C10H2Br2O2S2 (C2/c): theory against experiment

Volume: lab: 14.72 Å³/atom (100 K, diffraction) | calculated: HSE06+D3 15.56 Å³/atom; r2SCAN+D3(BJ) 14.52 Å³/atom; rVV10 14.35 Å³/atom